First-principles data

Within PBE, HfW5N6 (C2/m) is found to have an energy of formation of -0.21 eV per atom. Na2Cu4S3 (C2/m) ((010) biaxial strain, ε = -1.2%) was studied in r2SCAN, where its energy relative to the unstrained cell equals 1.409 meV/atom and its mean in-plane stress, positive in tension equals -1.220 GPa. PbVO3 (P4mm) was studied in SCAN, where its calculated band gap equals 0.34 eV. Within r2SCAN, PtAgCuAl (Pmmm) (-1.6% uniaxial strain along [010]) is found to have a longest distance from Pt to its first shell of neighbours of 2.827 Å and a mean transverse strain of 0.826 %. Within PBE, Cs2CoP2 (Cmcm) is found to have a net moment of 0.20 μB per atom. VMoN2 (P-6m2) was studied in MACE-MPA-0 (machine-learned potential) (remark: without LO-TO splitting), where its top optical phonon equals 569 cm⁻¹. Within PBE, ilmenite lithium metaniobate is found to have an energy of formation of -2.57 eV per atom. In experiments on LiNbO3 (R3c), the formation enthalpy is -2.774 eV/atom. In4N3Cl3 (Cm) ((001) biaxial strain, ε = +1%) was studied in PBEsol, where its longest distance from Cl to its first shell of neighbours equals 2.807 Å and its strain normal to the (001) plane equals -1.218 %. Within r2SCAN, HfRhGe (P-62m) is found to have a lattice constant a of 6.569 Å, a lattice constant c of 3.914 Å, a density of 12.06 g/cm³, a mean distance to the nearest neighbour of 2.603 Å, a shortest distance from Hf to its first shell of neighbours of 2.768 Å and a longest distance from Hf to its first shell of neighbours of 3.391 Å. As measured, it has a = 6.591, c = 3.882 Å (X-ray powder diffraction). Within r2SCAN, Cu2MnGeO4 (Pc) is found to have a largest spin moment on one atom of 4.460 μB. pyrochlore indium digermanate ((001) biaxial strain, ε = -2%) was studied in PET-OMat-S (machine-learned potential), where its volume equals 10.7 Å³ per atom. Experiment gives unstrained In2Ge2O7 (C2/m) a volume of 12.54 Å³/atom (diffraction). WHfTe4 (P-6m2) (at a pressure of 4 GPa) was studied in rev-vdW-DF2, where its volume equals 25.2 Å³ per atom. Li2MgMn3O8 (R-3m) was studied in PBE, where its largest spin moment on one atom equals 2.797 μB. In the lab, Li2MgMn3O8 (cation-ordered cubic spinel, P4332) shows an ordered moment of 3 μB (powder, for Mn, 1.8 K, SQUID magnetisation isotherm up to 7 T). Within PBEsol, GaVO4 (P-421m) is found to have a mean electron mass of 1.02 electron masses. WMo3Te8 (Pmm2) (+0.5% uniaxial strain parallel to [100]) was studied in rev-vdW-DF2, where its longest distance from Te to its first shell of neighbours equals 2.739 Å and its mean transverse strain equals -0.105 %. Within PBE, BaGaGeH (P3m1) ((11-20) biaxial strain, ε = +1.5%) (remark: doubtful) is found to have a mean distance to the nearest neighbour of 2.177 Å, a shortest distance from Ga to its first shell of neighbours of 1.757 Å and a longest distance from Ga to its first shell of neighbours of 1.757 Å. Na2H2SbI (Pm) was studied in PBE, where its mean electron mass equals 0.12 electron masses. TiNF (F-43m) was studied in GW (G0W0 from PBE), where its calculated band gap equals 2.64 eV. Within MACE-MPA-0 (machine-learned potential), ZrGeSi2O8 (C2) is found to have a volume of 17.2 Å³ per atom. fcc chromium(II) hydride was studied in PBE (remark: not the ground state), where its density of states within about 0.2 eV of the Fermi level equals 0.560 states/eV per atom, its mean Fermi velocity equals 3.304 10⁵ m/s, its spin polarisation near the Fermi level equals 24.85 %, its shear modulus (Hill average) equals 97.48 GPa, its Young's modulus (Hill average) equals 242.7 GPa and its elastic constant C11 equals 293.0 GPa. Al3B5N8 (P3m1) was studied in r2SCAN+D3(BJ)+SOC, where its density of states within about 0.4 eV of the Fermi level equals 0.155 states/eV per atom. Within PBEsol, GeSiSb2O (Cc) (+2% uniaxial strain along [001]) is found to have a calculated band gap of 0.00 eV. Within PBEsol, CaGa2As2 (P2_1/c) (constrained to the BaGa2As2 lattice) is found to have a calculated band gap of 0.70 eV. Within PBEsol, MgCrPBr (Pmm2) (shear strain of +1.5% between the [010] and [001] directions) is found to have a density of states within about 0.2 eV of the Fermi level of 0.404 states/eV per atom, a mean Fermi velocity of 2.799 10⁵ m/s, a spin polarisation near the Fermi level of 100 %, a largest spin moment on one atom of 3.531 μB, an energy relative to the unstrained cell of 0.199 meV/atom and a shear stress of 0.184 GPa.